DFT results

compound & space group & theory & cell volume per atom [Å3/atom] & experimental value \\
\hline
Co$_{8}$BC$_{3}$ & No. 12 & r2SCAN meta-GGA & 9 & - \\
monoclinic RuTl₂Cl₂Br₄ & C2/m & DFT (PBEsol) & 27 & - \\
ordered Mg$_{0.5}$Hg$_{0.5}$S & No. 33 & HSE06 hybrid DFT & 24 & - \\
CsKGeF$_{6}$ & No. 5 & r2SCAN meta-GGA & 21 & - \\
RaSrCdSb$_{2}$ & No. 36 & HSE06 hybrid DFT & 37 & - \\
Nb$_{4}$MoGe$_{3}$ & No. 140 & r2SCAN meta-GGA & 16 & - \\
LaIr2GeP & P4/nmm & r2SCAN meta-GGA & 18 & - \\
Ba$_{4}$Ru$_{4}$As$_{3}$PF$_{4}$ & No. 107 & r2SCAN meta-GGA & 20 & - \\
YCdAl & No. 63 & r2SCAN meta-GGA & 23 & - \\
HfAuZn4 & Cmmm & r2SCAN meta-GGA & 16 & - \\
TaIrSi & No. 62 & DFT (PBEsol) & 15 & volume 14.64 Å³/atom (diffraction) \\
MgYAu$_{2}$ & No. 123 & MS0 & 20 & - \\